r²SCAN run on cubic Ba2ZrCrO6 (space group Fm-3m), indium replacing chromium, 1 in every 4 substituted finished: average DOS within approximately ±0.4 eV of the Fermi level = 0.180 states/eV per atom, spin polarization near the Fermi level = 95.10 %, total magnetic moment per cell = 5 Bohr magnetons, largest atomic spin magnetic moment = 1.595 Bohr magnetons
HSE06 run on Ga5N2P2Sb (space group Cm) finished: average DOS within approximately ±0.4 eV of the Fermi level = 0.110 states/eV per atom
HSE06+D3 run on trigonal MgI2 (space group P3m1), two-dimensional structure, 4-layer stack finished: average electron effective mass = 0.38 mₑ
SevenNet-0 (machine-learned potential) run on triclinic Ba4ZnHgAsP3 (space group P1) finished: compression modulus = 31 GPa
r²SCAN run on rhombohedral BaHfS3(10-10) surface (space group R-3c), slab thickness = 4.1 Å finished: conduction band minimum below the vacuum level = 3.5 eV
LDA run on tetragonal Mg4RhNi(100) surface (space group I422), slab thickness = 12.4 Å (remark: doubtful: it includes the strain energy of another functional's geometry) finished: surface energy per unit area = 1.5 J m-2
PBEsol run on triclinic La3AuS6(110) surface (space group P-1), slab thickness = 14.2 Å (remark: doubtful: the cells may differ in a second way, such as a distortion that only some of them made, so their differences needn't come from the stated change) finished: ionization potential (IP) = 5.5 eV
r²SCAN run on monoclinic InAlGa3BP6 (space group Cm) finished: average electron effective mass = 0.25 mₑ
HSEsol run on rhombohedral Ti3CrCN3 (space group R3m), tin replacing titanium (site 1 of 3), doped with 16.7% tin finished: total magnetic moment per cell = 5.018 Bohr magnetons, largest atomic spin magnetic moment = 2.483 Bohr magnetons
r2SCAN+rVV10 run on tetragonal Fe2B (space group I4/mcm) (remark: doubtful: it includes the strain energy of another functional's geometry) finished: ΔHf = -0.2 eV atom⁻¹; vs experimental value: formation enthalpy = -17 kcal/mol (298 K)
HISS+SOC run on MoTe2 (space group P-6m2), sheet, 3 layers (remark: doubtful) finished: conduction band minimum below the vacuum level = 3.9 eV; vs experimental value: MoTe2 (P63/mmc): electron affinity = 4.14 eV (film, 5.6 nm, UPS valence edge combined with the Tauc gap)
HSE06 run on hexagonal LaYO3(10-11) surface (space group P6/mmm), slab thickness = 4.0 Å finished: surface energy per unit area = 0.6 J m-2